Computed values

We ran DFT (LDA) on HfTiB2 in P2_1/m, No. 11 ((001) in-plane biaxial strain of +0.5%) and found that its DOS within ~0.2 eV of EF is 0.519 states/eV per atom, its ΔE vs. the undeformed cell is 0.893 meV per atom and its average in-plane stress (tensile positive) is 2.403 GPa.
We ran rev-vdW-DF2 on MoVS4 in P-6m2, No. 187 ((0001) in-plane biaxial strain of +3%) and found that its DOS within ~0.2 eV of EF is 0.332 states/eV per atom, its spin polarization near the Fermi level is -51.82 %, its maximum local spin moment is 0.730 μB, its ΔE vs. the undeformed cell is 22.69 meV per atom and its average in-plane stress (tensile positive) is 6.788 GPa.
We ran SCAN on rhodium monogermanide in Pm-3m, No. 221 ([110]–[001] shear strain: +4.5%) and found that its DOS within ~0.2 eV of EF is 1.054 states/eV per atom, its average Fermi velocity is 3.755 10⁵ m/s, its ΔE vs. the undeformed cell is 4.110 meV per atom and its shear stress τ is 2.013 GPa.
When Sn2Pb3Si3 in Cm, No. 8 is calculated with rSCAN, the DOS within ~0.2 eV of EF is 0.212 states/eV per atom.
We ran DFT-PBE on TaMo7 in C2/m and found that its DOS within ~0.2 eV of EF is 0.546 states/eV per atom.
When perovskite potassium trifluoroferrate(II) is calculated with DFT-PBEsol, the DOS within ~0.2 eV of EF is 0.754 states/eV per atom, the spin polarization near the Fermi level is -100 % and the maximum local spin moment is 3.553 μB. Experiment gives it an ordered moment of 4.42 μB (for Fe).
When CoAlNi in P3m1, No. 156 is calculated with DFT-PBEsol (remark: doubtful), the DOS within ~0.2 eV of EF is 1.087 states/eV per atom.
When Ni3In2Sb2 in C2/m, No. 12 ((001) in-plane biaxial strain of +3%) is calculated with DFT-PBEsol, the DOS within ~0.2 eV of EF is 0.375 states/eV per atom, the ΔE vs. the undeformed cell is 13.78 meV per atom and the average in-plane stress (tensile positive) is 4.260 GPa.